DFT results

Crystal & Space group & Case & Theory & Remark & Volume [Å³ per atom] & measured \\
\hline
GeSi$_{15}$ & Amm2 & biaxial ε$_∥$ = +0.5%, (010) plane & PBEsol & - & 20.4 & - \\
YScAlN3 & Imm2 & at 4 GPa & PBEsol & - & 11.2 & - \\
GaSi$_2$VO$_8$ & I-4m2 & - & SevenNet-l3i5 (machine-learned potential) & - & 9.8 & - \\
rutile SnO2 & P42/mnm & - & AM05 & - & 12.6 & volume 11.91 Å³/atom (diffraction) \\
monoclinic Tm3NiSi3 & C2/m & - & PBE & - & 18.9 & - \\
cadmoindite (In$_2$CdS$_4$) & - & - & PET-MAD-S 1.6+D3(BJ) (machine-learned potential) & - & 22.8 & volume 22.48 Å³/atom (diffraction) \\
orthorhombic TmCo2Ge3 & Pbcm & - & PBE & - & 15.8 & - \\
SiO$_2$ & Pna2$_1$ & - & rigid-ion Morse (force field) & doubtful & 15.1 & SiO2 (P3221): volume 12.56 Å³/atom (298 K, diffraction) \\
gray antimony (Sb) & - & - & PBEsol & - & 29.8 & volume 29.96 Å³/atom (4 K, diffraction) \\
GaScN$_2$ & R-3m & biaxial ε$_∥$ = +1%, (10-10) plane & PET-OMat-S (machine-learned potential) & - & 10.8 & - \\
GaScYN$_3$ & P3m1 & biaxial ε$_∥$ = +0.75%, (0001) plane & PBE & - & 12.1 & - \\
FeBi$_2$ScO$_6$ & R3 & - & PBE & - & 13.7 & - \\
NiCoRuSi$_6$ & Imm2 & - & MACE-MPA-0 (machine-learned potential) & - & 13.9 & - \\
cubic BaTiO3 & Pm-3m & +2% uniaxial strain along [001] & rigid-ion Morse (force field) & - & 12.9 & unstrained BaTiO3 (Pm-3m): volume 13.14 Å³/atom (298 K, diffraction) \\
V$_4$BiLiO$_{12}$ & P-1 & at 7.5 GPa & LDA+U & - & 10.6 & - \\
Au2InSn2Sb & P-4m2 & - & PBEsol & - & 24.7 & - \\